Calculated properties

Sc2In3N5 (Imm2) by r2SCAN meta-GGA => formation enthalpy -0.79 eV/atom
IrTlTe2 (P-3m1) by LDA+SOC => frequency of the lowest Γ-point optical mode (negative values denote imaginary frequencies) 35.52 cm⁻¹
Mg2Cd3S5 (Imm2), -1% biaxial strain in the (100) plane by r2SCAN+D3(BJ)-ATM => cell volume per atom 23.7 A^3/atom
SnZn2AuBa (I4mm) by SevenNet-l3i5 (machine-learned potential) => cell volume per atom 25.2 A^3/atom
ordered Cd0.75Hg0.25S0.5Te0.5 (P3m1), -1% uniaxial deformation along [0001] by MACE-MPA-0 (machine-learned potential) (remark: without LO-TO splitting) => highest optical phonon frequency at Γ 248 cm⁻¹
Li2IrGa (F-43m) by HSE06 hybrid DFT => cell volume per atom 13.1 A^3/atom [lab value: Li2IrGa (Fm-3m): volume 13.77 Å³/atom (diffraction)]
Ca5B3O9F (Cm), +1.5% uniaxial deformation along [010] by GGA-PBEsol => frequency of the lowest Γ-point optical mode (negative values denote imaginary frequencies) 41.71 cm⁻¹, average high-frequency dielectric constant 2.982, static refractive index n(0) averaged over directions 1.727
V2Hf2C3N (Pmmm) by DFT-LDA => formation enthalpy -0.87 eV/atom
SnPb4S4Se (R-3m) by HSE06 hybrid DFT => formation enthalpy -0.53 eV/atom
Hf3Ca2O8 (C2/m), under +0.75% shear between [100] and [010] by HSE06 hybrid DFT => theoretical direct band gap 5.989 eV
Mg3Au2 (R-3m) by r2SCAN meta-GGA => frequency of the lowest Γ-point optical mode (negative values denote imaginary frequencies) 39.64 cm⁻¹
InSc2YN4 (R3m) by r2SCAN meta-GGA => electron band mass 0.44 m₀